First-principles data

Formula & Space group & Case & Theory & Result & lab value \\
\hline
blossite (copper pyrovanadate) & - & - & HSE06 hybrid DFT & calculated energy gap 3.45 eV & band gap = 2.13 eV (powder, diffuse reflectance) \\
Ga2SeO5 & #71 & - & r2SCAN+rVV10 & calculated energy gap 0.00 eV & - \\
K6Os3Nb3O12(BO3)4 & C2/m & - & r2SCAN meta-GGA & crystal density 4.91 g/cm3; energy above the lowest-energy combination of other phases 85 meV atom⁻¹; cohesive energy (E_coh) 5.72 eV per atom & - \\
Al5V2C5(0001) & #194 & - & r2SCAN meta-GGA & work function Φ 3.09 eV & - \\
AlPd2Li(112) & #139 & - & r2SCAN meta-GGA & surface energy σ 1.28 J m-2 & - \\
W3Re2B4C3 & R3m & - & r2SCAN meta-GGA & crystal density 14.34 g/cm3; energy above the lowest-energy combination of other phases 75 meV atom⁻¹; cohesive energy (E_coh) 7.46 eV per atom; DOS at the Fermi level 0.18 per eV per atom & - \\
Na15Zr8ClO24 & Cm & - & HSE06 hybrid DFT & net magnetic moment μ 0.00 μB per atom & - \\
BiLiO2 & #9 & - & optB86b-vdW & heat of formation -1.58 eV per atom & - \\
PtSi3 & P-3m1 & - & PET-MAD, harmonic, on a structure that the potential relaxed and DFT didn't & lowest Γ-point optical phonon frequency from a machine-learned potential (negative if imaginary) 7 cm^-1; highest zone-centre mode wavenumber from an ML force field neglecting LO/TO splitting 504 cm^-1; lowest phonon frequency at cell-doubling wavevectors from a machine-learning potential (negative if imaginary) 3 cm^-1; frequency of the most unstable phonon mode with a machine-learned interatomic potential (negative, or 0 if all modes are stable) 0 cm^-1; highest phonon frequency from a machine-learned interatomic potential 504 cm^-1; average vibrational frequency calculated with a machine-learned force field 257 cm^-1 & - \\
Ru6Si & #11 & - & r2SCAN meta-GGA & crystal density 11.30 g/cm3; energy above the lowest-energy combination of other phases 121 meV atom⁻¹; cohesive energy (E_coh) 6.13 eV per atom; DOS at the Fermi level 0.73 per eV per atom & - \\
InVF6 & R-3 & (11-20) surface & r2SCAN meta-GGA & surface energy σ 0.84 J m-2 & - \\
GaBa2Se3 & #12 & - & r2SCAN meta-GGA & calculated energy gap 2.01 eV & - \\
Co9Si & R-3m & - & r2SCAN meta-GGA & energy of the FM state above the lowest magnetic order (collinear or noncollinear) 0.0 meV per magnetic atom & - \\
CrAuCuO5 & #67 & - & r2SCAN+U & crystal density 5.67 g/cm3; energy above the lowest-energy combination of other phases 36 meV atom⁻¹ & - \\
brownmillerite-type AlCoCa2O5 & - & - & r2SCAN+U & magnitude of the spin polarisation P at the Fermi energy 97 % & - \\
LaGeO6P & #14 & - & r2SCAN+rVV10 & net magnetic moment μ 0.00 μB per atom & - \\
VAsO4F & #15 & - & r2SCAN+U+rVV10 & maximum atomic magnetic moment μ_max 0.81 Bohr magnetons; volume magnetization μ0M 0.14 T; energy gain of the FM state over the most stable alternative spin configuration 1 meV per magnetic atom & - \\
Ru4B & #194 & - & r2SCAN meta-GGA & average volume per atom 12.3 Å^3/atom & - \\
Be8MgC3N2 & #164 & - & diffusion Monte Carlo on cohesion (with LDA's fixed nodes, against r2SCAN) & DMC correction to the cohesive energy -0.26 eV per atom & - \\
Cs5GeO3N2H3 & #1 & - & G₀W₀@r2SCAN & offset of the lowest direct bandgap above the fundamental bandgap in one-shot GW before excitonic corrections 0.13 eV & - \\
Sc3B4 & #71 & - & r2SCAN meta-GGA & average volume per atom 12.0 Å^3/atom & - \\
AgSbTe & P21/m & - & r2SCAN+rVV10 & average volume per atom 29.3 Å^3/atom & - \\
Ta2CN(105) & #141 & - & r2SCAN meta-GGA & work function Φ 3.48 eV & - \\
Al10Co3Fe7(112) & #123 & - & r2SCAN meta-GGA & surface energy σ 2.32 J m-2 & - \\